Calculated properties

- Y2CoRu3 (R-3m): r2SCAN site magnetic moment (max.) 1.60 Bohr magnetons, μ_0M_s 0.09 T, unsigned degree of spin polarisation at EF 29 %, E(lowest non-FM order) − E(FM) 29 meV per magnetic atom
- Heusler FeRu₂Sn: r2SCAN site magnetic moment (max.) 3.35 Bohr magnetons, μ_0M_s 0.86 T, unsigned degree of spin polarisation at EF 8 %; vs measured: ordered moment 3.16 μB (for Fe, at 15 K, by neutron diffraction, on a powder), saturation moment per atom 0.825 μB (Heusler, 77 K, in a field of 7 kOe)
- RbUO3 (Pm-3m): r2SCAN site magnetic moment (max.) 0.93 Bohr magnetons, μ_0M_s 0.00 T, E(lowest non-FM order) − E(FM) -15 meV per magnetic atom; vs measured: ordered moment 0.2 μB (for U, low-temperature neutron powder diffraction)
- K₂MnO₇V₂ (No. 113): r2SCAN+U site magnetic moment (max.) 4.01 Bohr magnetons, μ_0M_s 0.00 T, E(lowest non-FM order) − E(FM) -1 meV per magnetic atom